Computed values

Within DFT-HSE06, monoclinic Li2CO3 is found to have a calculated band gap of 7.28 eV. When Li2CO3 (C2/c) is measured, the optical gap is 7.5 eV (roughly, between 7.1 and 7.6 eV by the onset's assumed shape, at 295 K, by reflection electron energy loss spectroscopy). Cs2CeCl6 (Fm-3m, #225) was studied in r2SCAN+rVV10, where its mean atomic volume equals 32.2 Å³/atom. In experiments on Cs2CeCl6 (P-3m1), the volume is 32.48 Å³/atom (diffraction).